Computed values

At the PET-OMAD-S (machine-learned potential) level, phi-AgIn2 shows a V/N of 21.7 A^3/atom. Experiment gives it a volume of 22.17 Å³/atom (diffraction).

At the PET-MAD-S 1.6 (machine-learned potential) level, CaMg3S4 (space group Pm-3m) shows a V/N of 19.1 A^3/atom.

According to LAK, ordered Sn0.25Si0.75 (space group P3m1) (-1% (0001) biaxial strain) has a V/N of 23.7 A^3/atom.

At the r²SCAN level, hcp Zn (space group P63/mmc) (at 12 GPa) shows a V/N of 13.0 A^3/atom. As measured, Zn (P63/mmc) at ambient pressure has a volume of 15.21 Å³/atom (diffraction).

According to PET-OMat-S (machine-learned potential), HfRh3 (space group Pm-3m) has a V/N of 15.3 A^3/atom. Experiment gives it a volume of 14.96 Å³/atom (diffraction).

At the PET-OMAD-S (machine-learned potential) level, tetragonal TaNi3 shows a V/N of 11.9 A^3/atom. When it is measured, the volume is 12.26 Å³/atom (diffraction).

According to r²SCAN, vacancy-ordered double perovskite cesium hexachloroplumbate(IV) has a V/N of 32.6 A^3/atom. When it is measured, the volume is 31.57 Å³/atom (diffraction).

At the PBEsol level, NaBiS2 (sodium bismuth sulfide) (space group R-3m) shows a V/N of 23.4 A^3/atom.

According to PBEsol, hexagonal lanthanum oxysulfide has a V/N of 19.2 A^3/atom. Experiment gives La2O2S (P-3m1) a volume of 19.70 Å³/atom (diffraction).

According to Stillinger-Weber (force field), Cd2SSe (space group P-4m2) (-2.4% biaxial strain in the (001) plane) has a V/N of 25.4 A^3/atom.

At the PET-OMAD-S (machine-learned potential) level, cubic cobalt diselenide (space group Pa-3) shows a V/N of 15.6 A^3/atom. As measured, it has a volume of 16.76 Å³/atom (diffraction).

According to GFN1-xTB (tight binding), rocksalt titanium carbide (space group Fm-3m) (+1.2% (001) biaxial strain) has a V/N of 9.9 A^3/atom. Experiment gives unstrained TiC (Fm-3m) a volume of 10.13 Å³/atom (diffraction).